DFT results

DFT (r2SCAN) run on La2Pd5Au12 (space group R-3m) finished: theoretical bandgap energy = 0.00 eV
DD-r²SCANH with spin-orbit coupling run on Ag1 Cd1 Cu1 S4 Si1 (space group No. 82) finished: theoretical bandgap energy = 2.33 eV
hybrid DFT (HSE06) run on Ca1 Pb3 Se4 (space group No. 65) finished: theoretical bandgap energy = 0.96 eV
GW (G₀W₀@r²SCAN) run on bismuth orthosilicate (Bi4Si3O12) (space group No. 220), start: r²SCAN finished: theoretical bandgap energy = 6.15 eV [lab value: optical gap 4.35 eV (single crystal, transmission cut-off wavelength)]
hybrid DFT (HSE06) run on RhGa3 (space group P42/mnm) finished: theoretical bandgap energy = 0.00 eV
hybrid DFT (HSE06) run on Cu1 Pb1 S3 Y1 (space group No. 62) finished: theoretical bandgap energy = 2.53 eV
GW (G₀W₀@r²SCAN) run on Li2 O1 S2 Si1 (space group No. 36), start: r²SCAN finished: theoretical bandgap energy = 5.93 eV
DFT (r2SCAN) run on C1 Pb2 Y4 (space group No. 139) finished: theoretical bandgap energy = 0.00 eV
hybrid DFT (HSE06) run on GaAl2As3 (space group Cc) finished: theoretical bandgap energy = 2.08 eV
r²SCANh run on Cu6 Hf1 Si2 (space group No. 123) finished: theoretical bandgap energy = 0.00 eV
hybrid DFT (HSE06) run on La7 Nb24 O72 Pd1 (space group No. 1) finished: theoretical bandgap energy = 2.80 eV
r²SCAN+rVV10 run on Na2 P4 Sn1 Zn3 (space group No. 8) finished: theoretical bandgap energy = 0.55 eV
DD-r²SCANH with spin-orbit coupling run on Bi1 O4 Sc1 (space group No. 65) finished: theoretical bandgap energy = 2.25 eV
hybrid DFT (HSE06) run on MgAlAsTe (space group R3m) finished: theoretical bandgap energy = 1.77 eV
DFT (r2SCAN) run on Hf4 O1 (space group No. 64) finished: theoretical bandgap energy = 0.00 eV
hybrid DFT (HSE06) run on Mn1 Pt15 Se16 (space group No. 42) finished: theoretical bandgap energy = 1.01 eV
hybrid DFT (HSE06) run on α-magnesium sulphate finished: theoretical bandgap energy = 7.87 eV
r²SCAN+rVV10 run on As1 P1 V1 W1 (space group No. 31) finished: theoretical bandgap energy = 0.00 eV
r²SCANh run on Cu16 Ge1 S32 Si8 Zn7 (space group No. 8) finished: theoretical bandgap energy = 2.48 eV
hybrid DFT (HSE06) run on Cd1 In4 Sb4 Te1 (space group No. 1) finished: theoretical bandgap energy = 0.51 eV
DD-RSH-CAM run on antifluorite magnesium methanide finished: theoretical bandgap energy = 1.55 eV
hybrid DFT (HSE06) run on inverse trirutile Mn2TeO6 (space group No. 136) finished: theoretical bandgap energy = 2.29 eV
GW (G₀W₀@r²SCAN) run on C3 Ca3 Co1 N3 (space group No. 176), start: r²SCAN finished: theoretical bandgap energy = 2.06 eV
G0W0 with spin-orbit coupling run on Nb2Pd3Se8 (space group Pbam) finished: theoretical bandgap energy = 0.90 eV
DFT (r2SCAN) run on Cu2CdIn2Se5 (space group Cm) finished: theoretical bandgap energy = 0.00 eV
hybrid DFT (HSE06) run on Cu1 Ge1 P3 Si1 (space group No. 8) finished: theoretical bandgap energy = 0.38 eV
hybrid DFT (HSE06) run on Mg3HgS4 (space group P-43m) finished: theoretical bandgap energy = 2.99 eV
hybrid DFT (HSE06) run on ordered GeSe0.5S0.5 (space group No. 11) finished: theoretical bandgap energy = 1.55 eV [lab value: GeSe0.5S0.5 (alloy, Pnma): band gap 1.38 eV (polarised absorption and photoreflectance)]
hybrid DFT (HSE06) run on Ga2 Mg1 N4 Sn1 (space group No. 121) finished: theoretical bandgap energy = 2.43 eV
DFT (r2SCAN) run on Hf36Sn18SbP17 (space group P-3m1) finished: theoretical bandgap energy = 0.00 eV
PBE0 run on Ca2Ge7O16 (space group P-4b2) finished: theoretical bandgap energy = 5.82 eV [lab value: optical gap 5.5 eV (powder, diffuse reflectance)]
r²SCAN+rVV10 run on Br2 Ho2 N1 (space group No. 166) (remark: 4f levels left out) finished: theoretical bandgap energy = 0.00 eV